Calculated properties

HfAuCuIn (space group F-43m)
functional: WC
density of states within about 0.2 eV of the Fermi level: 0.332 states/eV per atom
mean Fermi velocity: 7.144 10⁵ m/s

B₄AlSb₃As₂ (space group Imm2, #44), +1.5% [001] uniaxial strain
functional: r²SCAN+rVV10
density of states within about 0.2 eV of the Fermi level: 0.063 states/eV per atom

TiMo7 (space group P4/mmm), -3% biaxial strain in the (001) plane, other dimensions held
functional: WC
density of states within about 0.2 eV of the Fermi level: 0.486 states/eV per atom

ordered Zr₀.₅Ti₀.₅Si (space group P2₁/m, #11)
functional: LDA
density of states within about 0.2 eV of the Fermi level: 0.308 states/eV per atom

ordered PbSi₀.₂₅Ge₀.₇₅ (space group P3m1, #156), -2.25% biaxial strain parallel to (101̄0)
functional: r²SCAN+SOC
density of states within about 0.2 eV of the Fermi level: 0.143 states/eV per atom

Ba₂Fe₂Rh₂BiAs₃ (space group C2, #5)
functional: r2SCAN
density of states within about 0.2 eV of the Fermi level: 0.516 states/eV per atom

TaPt₂SSe₅ (space group P3m1, #156)
functional: HSE06+D3(BJ)
density of states within about 0.2 eV of the Fermi level: 0.221 states/eV per atom
shear modulus (Hill average): 39.56 GPa
Young's modulus (Hill average): 97.13 GPa
elastic constant C11: 182.3 GPa
elastic constant C12: 56.60 GPa
elastic constant C13: 33.20 GPa

TaNbRu₄Ir₂ (space group I4/mmm, #139)
functional: r2SCAN
density of states within about 0.2 eV of the Fermi level: 0.902 states/eV per atom

La₂Rh (space group Fm3̄m, #225)
functional: WC+SOC
density of states within about 0.2 eV of the Fermi level: 1.050 states/eV per atom
mean Fermi velocity: 4.108 10⁵ m/s

CaAlSi (space group Cmcm, #63)
functional: HSE06
density of states within about 0.2 eV of the Fermi level: 0.318 states/eV per atom

cubic ReO₃
functional: PBEsol
density of states within about 0.2 eV of the Fermi level: 0.219 states/eV per atom
mean Fermi velocity: 8.726 10⁵ m/s
Drude plasma energy (mean over directions): 5.820 eV
resistivity times mean free path, ρλ (mean over directions): 13.01 10⁻¹⁶ Ω m²
measured: plasma energy = 5.5 eV (by Drude analysis of optical data, on a bulk sample)

WNb2C3 (space group Cm)
functional: PBEsol
density of states within about 0.2 eV of the Fermi level: 0.632 states/eV per atom
shear modulus (Hill average): 165.2 GPa
Young's modulus (Hill average): 423.1 GPa
Drude plasma energy (mean over directions): 4.465 eV
resistivity times mean free path, ρλ (mean over directions): 9.703 10⁻¹⁶ Ω m²
Poisson's ratio (Hill average): 0.280

SnSeTe (space group C2/m), on the lattice of PtSeTe
functional: BEEF-vdW
density of states within about 0.2 eV of the Fermi level: 0.355 states/eV per atom

SrPdAs (space group P6₃/mmc, #194)
functional: HSE03+SOC
density of states within about 0.2 eV of the Fermi level: 0.568 states/eV per atom

Nb₄CN (space group I4̄m2, #119)
functional: OFR2
density of states within about 0.2 eV of the Fermi level: 0.778 states/eV per atom

HfTaF₆ (space group Fm3̄m, #225)
functional: LDA+U
remark: doubtful: a missing or small moment may come from starting with too little spin, or none
density of states within about 0.2 eV of the Fermi level: 1.028 states/eV per atom

Y3Ru2Ni (space group P4/mmm), +2% biaxial strain in the (110) plane, other dimensions held
functional: optB88-vdW
density of states within about 0.2 eV of the Fermi level: 0.470 states/eV per atom

MgLaCu₂ (space group Fm3̄m, #225), (111) biaxial strain, ε∥ = +3.6%, ε⊥ = 0
functional: PBEsol
density of states within about 0.2 eV of the Fermi level: 0.778 states/eV per atom
mean Fermi velocity: 4.034 10⁵ m/s
mean in-plane stress, positive in tension: 4.057 GPa

TiS₂ (space group P6₃mc, #186), +1.6% biaxial strain parallel to (0001)
functional: LDA
density of states within about 0.2 eV of the Fermi level: 0.248 states/eV per atom
energy relative to the unstrained cell: 4.980 meV/atom
mean in-plane stress, positive in tension: 2.818 GPa

CoNiSi2 (space group Pmc21)
functional: PBEsol
density of states within about 0.2 eV of the Fermi level: 0.326 states/eV per atom

MoNi (space group Pmma, #51), same cell size and shape as MoIr
functional: optB88-vdW
density of states within about 0.2 eV of the Fermi level: 1.106 states/eV per atom
mean Fermi velocity: 2.730 10⁵ m/s

ThSi2-type YSi₂, -3% [100] uniaxial strain
functional: HSE06
density of states within about 0.2 eV of the Fermi level: 0.288 states/eV per atom
uniaxial stress, positive in tension: -4.072 GPa

Cd₃GeN (space group Pm3̄m, #221)
functional: WC
density of states within about 0.2 eV of the Fermi level: 0.475 states/eV per atom

Hf2RuCu (space group P4/mmm)
functional: MS-PBEl
density of states within about 0.2 eV of the Fermi level: 0.668 states/eV per atom
mean Fermi velocity: 3.705 10⁵ m/s